Computed values

| Crystal | Space group | Case | Theory | Result | experiment |
|---|---|---|---|---|---|
| TiMo2WTe8 | Pmm2 | -1.5% biaxial strain in the (010) plane | rev-vdW-DF2 | lattice constant a 3.514 Å; lattice constant b 14.02 Å; lattice constant c 6.128 Å; density 7.948 g/cm³; mean distance to the nearest neighbour 2.731 Å; shortest distance from W to its first shell of neighbours 2.729 Å | - |
| Si | Pm-3m | - | DFT-PBEsol | lattice constant a 2.515 Å; density 2.931 g/cm³; mean distance to the nearest neighbour 2.515 Å; shortest distance from Si to its first shell of neighbours 2.515 Å; longest distance from Si to its first shell of neighbours 2.515 Å | Si (phase not stated): density 2.33 g/cm³ (77 K) |
| Y2CaSe4 | P3m1 | at 1.5 GPa | DFT-PBEsol | lattice constant a 4.757 Å; lattice constant c 11.84 Å; density 3.822 g/cm³; mean distance to the nearest neighbour 2.646 Å; mean distance from the Ca site to its first shell of neighbours 2.658 Å | Y2CaSe4 (Yb3Se4 type) at ambient pressure: density 4.47 g/cm³ (X-ray) |
| Sr2HfTiO6 | Pmm2 | -1.2% biaxial strain in the (001) plane | DFT-PBEsol | lattice constant a 3.963 Å; lattice constant b 7.837 Å; lattice constant c 4.104 Å; density 6.482 g/cm³; mean distance to the nearest neighbour 2.074 Å; shortest distance from Ti to its first shell of neighbours 1.830 Å | - |
| Tm5Cr2Si2 | Cmce | - | DFT-PBE | lattice constant a 15.81 Å; lattice constant b 7.268 Å; lattice constant c 7.249 Å | - |
| Mg3PH3 | Pm-3m | - | DFT-PBEsol | lattice constant a 4.787 Å; density 1.618 g/cm³; mean distance to the nearest neighbour 2.394 Å | - |
| IrNiGeSi | Pm | - | DFT-PBEsol | lattice constant a 5.387 Å; lattice constant b 3.423 Å; lattice constant c 5.938 Å; density 10.67 g/cm³; mean distance to the nearest neighbour 2.351 Å; β of the conventional cell 90.06 ° | - |
| Ta2NbMoC4 | C2/m | -0.75% biaxial strain in the (100) plane | DFT-PBEsol | lattice constant a 10.40 Å; lattice constant b 3.095 Å; lattice constant c 5.383 Å; density 11.65 g/cm³; mean distance to the nearest neighbour 2.186 Å; shortest distance from Mo to its first shell of neighbours 2.202 Å | - |
| TiCr2Ge6 | C222 | -3% biaxial strain in the (001) plane | DFT-PBE | lattice constant a 4.682 Å; lattice constant b 8.063 Å; lattice constant c 6.763 Å; density 7.644 g/cm³; mean distance to the nearest neighbour 2.593 Å; shortest distance from Ge to its first shell of neighbours 2.569 Å | - |
| Cs3Rb2Br2I3 | I4/mmm | +0.8% uniaxial strain along [001] | DFT-PBEsol | lattice constant a 5.189 Å; lattice constant c 37.01 Å; density 3.700 g/cm³; mean distance to the nearest neighbour 3.606 Å; shortest distance from Rb to its first shell of neighbours 3.537 Å; longest distance from Rb to its first shell of neighbours 3.827 Å | - |
| Sc4Fe7Ge6 | Im-3m | - | DFT-PBE | lattice constant a 7.932 Å | - |
| CoNi2Si6 | Immm | at 5 GPa | DFT (r2SCAN) | lattice constant a 3.742 Å; lattice constant b 5.303 Å; lattice constant c 11.21 Å; density 5.147 g/cm³; mean distance to the nearest neighbour 2.281 Å; shortest distance from Ni to its first shell of neighbours 2.297 Å | - |
| Ga6P2AsSb3 | Pm | - | DFT-PBEsol | lattice constant a 7.120 Å; lattice constant b 4.114 Å; lattice constant c 10.07 Å; density 5.180 g/cm³; mean distance to the nearest neighbour 2.463 Å; β of the conventional cell 90.03 ° | - |
| Sr3HfTi2O9 | P4/mmm | at 4 GPa | DFT-PBE | lattice constant a 3.996 Å; lattice constant c 11.88 Å; density 5.958 g/cm³; mean distance to the nearest neighbour 2.125 Å; shortest distance from O to its first shell of neighbours 1.917 Å; longest distance from O to its first shell of neighbours 2.091 Å | - |
| Ta4Mo2RuCo | R-3m | - | DFT-PBEsol | lattice constant a 4.447 Å; lattice constant c 21.76 Å; density 14.38 g/cm³; mean distance to the nearest neighbour 2.696 Å; shortest distance from Co to its first shell of neighbours 2.696 Å; longest distance from Co to its first shell of neighbours 2.718 Å | - |
| WMoCSi | P3m1 | - | DFT-PBEsol | lattice constant a 2.961 Å; lattice constant c 6.509 Å; density 10.75 g/cm³; mean distance to the nearest neighbour 2.278 Å; shortest distance from Mo to its first shell of neighbours 2.209 Å; longest distance from Mo to its first shell of neighbours 2.209 Å | - |
| Mo2ReS6 | P3m1 | at 2 GPa | PBE+D3(BJ) | lattice constant a 3.132 Å; lattice constant c 17.50 Å; density 6.373 g/cm³; mean distance to the nearest neighbour 2.392 Å; shortest distance from Re to its first shell of neighbours 2.384 Å; longest distance from Re to its first shell of neighbours 2.401 Å | - |
| Hf2Zr3VN6 | C2 | -1.5% uniaxial strain along [010] | DFT (r2SCAN) | lattice constant a 5.537 Å; lattice constant b 9.450 Å; lattice constant c 5.510 Å; density 9.326 g/cm³; mean distance to the nearest neighbour 2.224 Å; shortest distance from Hf to its first shell of neighbours 2.202 Å | - |
| VNbO4 | Cmmm | +3% biaxial strain in the (001) plane | DFT (r2SCAN) | lattice constant a 6.767 Å; lattice constant b 6.877 Å; lattice constant c 2.969 Å; density 4.997 g/cm³; mean distance to the nearest neighbour 2.002 Å; shortest distance from V to its first shell of neighbours 2.010 Å | - |
| HfSiSe | P4/nmm | - | DFT-PBEsol | lattice constant a 3.583 Å; lattice constant c 8.195 Å; density 9.013 g/cm³; mean distance to the nearest neighbour 2.663 Å | a = 3.63, c = 8.32 Å, density 8.65 g/cm³ (tetragonal, X-ray density) |
| Cd2SSe | P3m1 | -3% biaxial strain in the (0001) plane | DFT-PBEsol | lattice constant a 4.078 Å; lattice constant c 7.055 Å; density 5.489 g/cm³; mean distance to the nearest neighbour 2.524 Å; shortest distance from Cd to its first shell of neighbours 2.500 Å; longest distance from Cd to its first shell of neighbours 2.614 Å | - |
| tellurium-I | - | - | PBE+D3(BJ) | lattice constant a 4.314 Å; lattice constant c 5.968 Å; density 6.610 g/cm³; mean distance to the nearest neighbour 2.917 Å; shortest distance from Te to its first shell of neighbours 2.917 Å; longest distance from Te to its first shell of neighbours 2.917 Å | a = 4.457, c = 5.929 Å (trigonal, 300 K), density 6.25 g/cm³ (metallic, 293 K) |
| W2S3Te | - | 2D sheet | DFT-PBE | lattice constant a 3.275 Å; lattice constant b 5.632 Å; mean distance to the nearest neighbour 2.468 Å; height between the outermost atoms 3.516 Å | - |
| Na2CuF4 | P21/c | -1.5% biaxial strain in the (100) plane | DFT-PBEsol | lattice constant a 3.343 Å; lattice constant b 9.078 Å; lattice constant c 5.546 Å; density 3.664 g/cm³; mean distance to the nearest neighbour 2.013 Å; shortest distance from F to its first shell of neighbours 1.894 Å | Na2CuF4 (P21/c): a = 3.267 Å (single crystal, single-crystal X-ray diffraction, on the paper's own axes) |